Calculated properties

When K2NbBr4Cl2 (C2/m) is calculated with r2SCAN+rVV10, the electron effective mass for density of states calculations is 3.0 m_e, the 300 K effective density of conduction-band states NC is 1.3e+20 cm⁻³, the separation between the lowest conduction band and the next one of the same spin is 0.04 eV, the hole mass is 21 m_e, the density-of-states mass md* for holes is 13 m_e and the effective valence band density of states (300 K) is 1.2e+21 cm⁻³. We ran r²SCAN on Cu2SiS3 (Cmc21) and found that its electron effective mass for density of states calculations is 1.5 m_e, its 300 K effective density of conduction-band states NC is 4.8e+19 cm⁻³, its energy offset of the second conduction band from the first is 0.30 eV, its hole mass is 0.85 m_e, its density-of-states mass md* for holes is 1.3 m_e and its effective valence band density of states (300 K) is 3.9e+19 cm⁻³. We ran r2SCAN+U on KFe(NO3)(PO4) (P-1) and found that its electron effective mass for density of states calculations is 30 m_e, its 300 K effective density of conduction-band states NC is 4.1e+21 cm⁻³, its separation between the lowest conduction band and the next one of the same spin is 0.00 eV, its hole mass is 5.9 m_e, its density-of-states mass md* for holes is 7.7 m_e and its effective valence band density of states (300 K) is 5.4e+20 cm⁻³. We ran r²SCAN on NaGaOS (Pmc21) and found that its electron effective mass for density of states calculations is 0.31 m_e, its 300 K effective density of conduction-band states NC is 4.4e+18 cm⁻³, its energy offset of the second conduction band from the first is 1.77 eV, its hole mass is 2.0 m_e, its density-of-states mass md* for holes is 3.5 m_e and its effective valence band density of states (300 K) is 1.7e+20 cm⁻³. When sodium iron fluoride (NaFe2F6) (P42nm) is calculated with r2SCAN+U, the electron effective mass for density of states calculations is 19 m_e, the 300 K effective density of conduction-band states NC is 2e+21 cm⁻³, the separation between the lowest conduction band and the next one of the same spin is 0.00 eV, the ΔE from CBM to opposite-spin CBM is 2.61 eV, the density-of-states mass md* for holes is 25 m_e and the effective valence band density of states (300 K) is 3.1e+21 cm⁻³. When strontium nickel hafnium oxide (Sr2NiHfO6) (Fm-3m) is calculated with r2SCAN+U, the electron effective mass for density of states calculations is 4.7 m_e, the 300 K effective density of conduction-band states NC is 2.6e+20 cm⁻³, the energy offset of the second conduction band from the first is 0.00 eV, the hole mass is 1.9 m_e, the density-of-states mass md* for holes is 5.5 m_e and the effective valence band density of states (300 K) is 3.3e+20 cm⁻³. We ran r2SCAN+rVV10 on CuAu-ordered CuInTe2 (P-4m2) and found that its electron effective mass for density of states calculations is 0.12 m_e, its 300 K effective density of conduction-band states NC is 1.1e+18 cm⁻³, its energy offset of the second conduction band from the first is 1.43 eV, its hole mass is 0.55 m_e, its density-of-states mass md* for holes is 1.3 m_e and its effective valence band density of states (300 K) is 3.6e+19 cm⁻³. In experiments on CuInTe2 (I-42d), the hole mass is 0.78 m_e (single crystal, density-of-states mass from hole concentration against temperature). When yttrium chromium oxide (Y2CrO6) (I-42m) is calculated with r²SCAN, the electron effective mass for density of states calculations is 2.0 m_e, the 300 K effective density of conduction-band states NC is 7.1e+19 cm⁻³, the energy offset of the second conduction band from the first is 0.00 eV, the hole mass is 3.3 m_e, the density-of-states mass md* for holes is 5.5 m_e and the effective valence band density of states (300 K) is 3.3e+20 cm⁻³.